Calculated properties

HSE06 gives tetragonal PbGeSi4N8 in I-4 (+3% shear strain between [100] and [001]) a computed smallest direct gap of 3.536 eV, an energy relative to the unstrained cell of 4.902 meV/atom and a shear stress of 4.777 GPa.
In experiments on As2O3 (monoclinic, P21/c), the band gap is 4.0 eV. r2SCAN gives hexagonal As2O3 in P6_3mc a computed smallest direct gap of 2.422 eV.
GW (G₀W₀@PBEsol) gives InGaAl8As4P6 in Pm (+1.5% biaxial strain in the (001) plane) a computed smallest direct gap of 1.963 eV.
r2SCAN+D3(BJ) predicts that triclinic C6H4ClNO2 in P1 (at 2 GPa) has a computed smallest direct gap of 3.530 eV.
HSE06 gives hexagonal GaBr2I in P6_3/mmc a computed smallest direct gap of 2.420 eV, an elastic constant C11 of 9.80 GPa, an elastic constant C12 of 6.87 GPa, an elastic constant C13 of 12.90 GPa, an elastic constant C33 of 34.29 GPa and an elastic constant C44 of -0.18 GPa.
optB88-vdW predicts that triclinic C48H26N20 in P-1 (at 4.5 GPa) (remark: doubtful: the gap is so narrow that the bands may be crossed or inverted) has a computed smallest direct gap of 0.164 eV.
HSE06 gives MgB4 in Pnma (+3.6% biaxial strain in the (001) plane, other dimensions held) a computed smallest direct gap of 0.878 eV, a hole mass (harmonic mean over directions) of 0.208 m_e, an energy relative to the unstrained cell of 26.49 meV/atom and a mean in-plane stress, positive in tension of 12.61 GPa.
GW (G₀W₀@r2SCAN) predicts that monoclinic ScAu2LaO4 in C2/m has a computed smallest direct gap of 3.645 eV.
TASK predicts that monoclinic LaHO2 in P2_1/m has a computed smallest direct gap of 6.088 eV.
rSCAN gives a sheet of Ga3In3Se4Te2 a computed smallest direct gap of 1.638 eV.
HSE06+D3 gives monoclinic C2HgN2Se2 in P2_1/c (-3% uniaxial strain along [010], other dimensions held) a computed smallest direct gap of 3.358 eV, an energy relative to the unstrained cell of 1.300 meV/atom and a uniaxial stress, positive in tension of -0.465 GPa.
HISS+SOC gives C8H21NO4Se in P-1 a computed smallest direct gap of 7.038 eV.
LDA predicts that WMo3S2Se6 in P3m1 has a computed smallest direct gap of 0.969 eV.
Measurements on Ta2O5 (Amm2) find a band gap of 4.0 eV (powder, diffuse reflectance). evGW@r2SCAN predicts that B-Ta2O5 in C2/c has a computed smallest direct gap of 5.563 eV.
rVV10 gives C10F8 in P21/c (at 0.5 GPa) a computed smallest direct gap of 2.891 eV.
r2SCAN gives orthorhombic In6PAs5 in C222 a computed smallest direct gap of 0.229 eV.